First-principles data

HSE06 run on orthorhombic BaCaZnS3 (space group Cmcm) finished: theoretical maximum gap around the Fermi energy = 3.136 eV, theoretical HOMO-LUMO energy gap ΔE_HL = 3.136 eV
BEEF-vdW run on Cd5HgS2Se4 (space group P3) finished: theoretical maximum gap around the Fermi energy = 0.391 eV, theoretical HOMO-LUMO energy gap ΔE_HL = 0.391 eV
HSE06 run on BaBiBS4 (space group P-1) finished: theoretical maximum gap around the Fermi energy = 2.912 eV, theoretical HOMO-LUMO energy gap ΔE_HL = 2.912 eV; vs observed: BaBiBS4 (C2/m): band gap 2.34 eV (experimental value quoted from Geng et al.)
PBEsol0 run on monoclinic ordered Cd0.75Hg0.25Se0.5Te0.5 (space group Pm) finished: theoretical maximum gap around the Fermi energy = 1.044 eV, theoretical HOMO-LUMO energy gap ΔE_HL = 1.044 eV
r2SCAN+D3(BJ) run on Sn4PtS10 (space group P-3m1), neutral Sn vacancy (site 1 of 2), 45-atom cell (remark: doubtful: the moment doesn't fit the electron count, so bands are partly filled on this k-mesh) finished: theoretical maximum gap around the Fermi energy = 0.287 eV, theoretical HOMO-LUMO energy gap ΔE_HL = 0.000 eV
AM05 run on trigonal ordered In0.25Al0.75As (space group P3m1), tin atom occupying an indium lattice site, substitution level 1/4 finished: theoretical maximum gap around the Fermi energy = 0.679 eV, theoretical HOMO-LUMO energy gap ΔE_HL = 0.000 eV
HSE06 run on cubic Fr3IrF6 (space group Fm-3m), neutral fluorine vacancy, supercell size: 30 atoms (remark: doubtful) finished: theoretical maximum gap around the Fermi energy = 2.295 eV
HISS+SOC run on β-As2Te3, bismuth atom occupying an arsenic lattice site, substitution level 1/14 finished: theoretical maximum gap around the Fermi energy = 0.495 eV, theoretical HOMO-LUMO energy gap ΔE_HL = 0.495 eV; vs observed: undoped As2Te3 (monoclinic, C2/m): band gap 1.0 eV (0 K)
DD-r2SCANH run on Cs2U2O7 (space group C2/m), neutral O vacancy (4-fold site), 33-atom cell (remark: doubtful) finished: theoretical maximum gap around the Fermi energy = 2.320 eV
DD-r2SCANH run on monoclinic Ba2Mn2As2O (space group C2/m), neutral oxygen vacancy, supercell size: 28 atoms finished: theoretical maximum gap around the Fermi energy = 1.138 eV, theoretical HOMO-LUMO energy gap ΔE_HL = 1.138 eV, net μ_spin per cell = 0.000 μB, maximum atom-resolved spin moment = 4.405 μB
HSE06 run on orthorhombic Hf2Ni2GaBi (space group Fdd2) finished: theoretical maximum gap around the Fermi energy = 0.457 eV, theoretical HOMO-LUMO energy gap ΔE_HL = 0.457 eV
DSH run on Mg2SiO4 (space group P-3m1), Ge substituting for Mg (site 2 of 2), 1 in 12 finished: theoretical maximum gap around the Fermi energy = 6.131 eV, theoretical HOMO-LUMO energy gap ΔE_HL = 6.131 eV; vs observed: undoped Mg2SiO4 (forsterite, Pnma): optical gap 7.5 eV (single crystal, onset of absorption, possibly excitonic, band gap may be higher, optical transmission)
r2SCAN+rVV10 run on orthorhombic Al2MnWO8 (space group Cmmm), magnesium atom occupying an aluminum lattice site, substitution level 1/4 finished: theoretical maximum gap around the Fermi energy = 0.831 eV, theoretical HOMO-LUMO energy gap ΔE_HL = 0.000 eV
LDA run on orthorhombic ScNbPt2Sn2 (space group Pmn21) finished: theoretical maximum gap around the Fermi energy = 0.474 eV, theoretical HOMO-LUMO energy gap ΔE_HL = 0.474 eV
HSE06 run on Ca3SiO (space group Pm-3m) finished: theoretical maximum gap around the Fermi energy = 0.479 eV, theoretical HOMO-LUMO energy gap ΔE_HL = 0.479 eV; vs observed: Ca3SiO (Pnma): band gap 0.87 eV (powder, diffuse reflectance)
HISS run on monoclinic Sr2GeO4 (space group P21/c), gold atom occupying a germanium lattice site, substitution level 1/4 finished: theoretical maximum gap around the Fermi energy = 2.081 eV, theoretical HOMO-LUMO energy gap ΔE_HL = 2.055 eV, net μ_spin per cell = 1 μB, maximum atom-resolved spin moment = 0.400 μB
HSE06 run on monoclinic ordered Hg0.5Zn0.5Se0.25Te0.75 (space group Pm), neutral zinc vacancy (site 2 of 4), supercell size: 32 atoms finished: theoretical maximum gap around the Fermi energy = 0.670 eV, theoretical HOMO-LUMO energy gap ΔE_HL = 0.000 eV
rMS-RPBEl run on trigonal InAl5As3Sb3 (space group P3m1), silicon atom occupying an antimony lattice site (site 3 of 3), substitution level 1/9 finished: theoretical maximum gap around the Fermi energy = 0.358 eV, theoretical HOMO-LUMO energy gap ΔE_HL = 0.000 eV
r2SCAN run on rock salt InN (space group Fm-3m), palladium atom occupying an indium lattice site, substitution level 1/16 finished: theoretical maximum gap around the Fermi energy = 0.437 eV, theoretical HOMO-LUMO energy gap ΔE_HL = 0.000 eV; vs observed: undoped InN (phase not stated): band gap 0.7 eV (approximate, revised value)
PBEsol run on Ba2WO5 (space group Pnma), S substituting for O (site 3 of 4), 1 in 20 finished: theoretical maximum gap around the Fermi energy = 1.987 eV, theoretical HOMO-LUMO energy gap ΔE_HL = 1.987 eV; vs observed: undoped Ba2WO5 (Pnma): band gap 3.9 eV (powder, UV-vis diffuse reflectance)
HISS run on trigonal B6P2AsSb3 (space group P3m1), neutral antimony vacancy (site 1 of 3), supercell size: 48 atoms finished: theoretical maximum gap around the Fermi energy = 0.594 eV, theoretical HOMO-LUMO energy gap ΔE_HL = 0.594 eV, net μ_spin per cell = 1 μB, maximum atom-resolved spin moment = 0.398 μB
HSE06 run on rhombohedral GeBi2Te4 (space group R-3m), phosphorus atom occupying a bismuth lattice site, substitution level 1/8 finished: theoretical maximum gap around the Fermi energy = 0.864 eV, theoretical HOMO-LUMO energy gap ΔE_HL = 0.864 eV; vs observed: undoped GeBi2Te4 (R-3m): band gap 0.2 eV
ωB97X run on orthorhombic MgInGaO4 (space group Imma) finished: theoretical maximum gap around the Fermi energy = 8.604 eV, theoretical HOMO-LUMO energy gap ΔE_HL = 8.604 eV
HSE06 run on trigonal Rb2Sb2Al2O7 (space group P-3m1), chlorine atom occupying an oxygen lattice site (5-fold site), substitution level 1/14 finished: theoretical maximum gap around the Fermi energy = 2.057 eV, theoretical HOMO-LUMO energy gap ΔE_HL = 1.545 eV, net μ_spin per cell = 1 μB, maximum atom-resolved spin moment = 0.504 μB
r2SCAN run on Mg3WO6 (space group R-3), Ta substituting for W (site 1 of 2), 1 in 4 finished: theoretical maximum gap around the Fermi energy = 3.831 eV, theoretical HOMO-LUMO energy gap ΔE_HL = 0.000 eV
PBE0 run on In3Al3NP5 (space group P3m1), Ga substituting for Al (site 1 of 3), 1 in 9 finished: theoretical maximum gap around the Fermi energy = 0.955 eV, theoretical HOMO-LUMO energy gap ΔE_HL = 0.955 eV
HLE17 run on monoclinic ordered Mg0.375Cd0.625Se (space group Pm), sulfur atom occupying a selenium lattice site (site 6 of 6), substitution level 1/16 finished: theoretical maximum gap around the Fermi energy = 2.172 eV, theoretical HOMO-LUMO energy gap ΔE_HL = 2.172 eV
B3PW91 run on rhombohedral NaLa2TaO6 (space group R3), neutral sodium-on-lanthanum antisite defect (site 1 of 2), supercell size: 30 atoms (remark: doubtful: the cell, or its vacuum, may be too small for this result) finished: theoretical maximum gap around the Fermi energy = 3.140 eV, theoretical HOMO-LUMO energy gap ΔE_HL = 2.352 eV, maximum atom-resolved spin moment = 0.598 μB
DD-RSH-CAM run on tetragonal ordered Hg0.2Zn0.8Te (space group I-4m2), sulfur atom occupying a tellurium lattice site (site 1 of 3), substitution level 1/25 finished: theoretical maximum gap around the Fermi energy = 1.819 eV, theoretical HOMO-LUMO energy gap ΔE_HL = 1.819 eV
HSE06 run on rhombohedral Mg2CoWO6 (space group R3), neutral lithium in an interstitial position, supercell size: 40 atoms finished: theoretical maximum gap around the Fermi energy = 2.868 eV, theoretical HOMO-LUMO energy gap ΔE_HL = 0.208 eV, net μ_spin per cell = 11 μB, maximum atom-resolved spin moment = 2.653 μB
HISS run on Hf3Sn2S2Se8 (space group P-3m1) finished: theoretical maximum gap around the Fermi energy = 1.094 eV, theoretical HOMO-LUMO energy gap ΔE_HL = 1.094 eV
PBE0 run on cubic PtN2 (space group Pa-3) finished: theoretical maximum gap around the Fermi energy = 3.140 eV, theoretical HOMO-LUMO energy gap ΔE_HL = 3.140 eV